Ba2RuHgO6 (Fm-3m) / PBEsol / volume per atom: 14.5 Å3/atom
C<sub>4</sub>H<sub>3</sub>FeO<sub>4</sub>P (Cc, #9) / HSE06+D3 / length of lattice vector a: 11.81 Å / b: 6.889 Å / length of lattice vector c: 9.273 Å / mass density: 1.852 g/cm³ / avg. NN distance r<sub>NN</sub>: 1.275 Å / conventional-cell β: 106.4 deg [expt.: a = 11.736, b = 6.925, c = 9.335 Å (single crystal, 123 K, single-crystal X-ray diffraction, on the paper's own axes)]
Ru<sub>2</sub>Ir<sub>9</sub>Co (P4/mmm, #123), (001) plane strained biaxially by +2.4%, remaining dimensions unchanged / PBEsol (remark: doubtful) / net magnetic moment μ: 0.07 μB per atom
RbPrO<sub>2</sub> (R-3m, #166) / SevenNet-0 (machine-learned potential) / enthalpy of formation: -2.56 eV atom⁻¹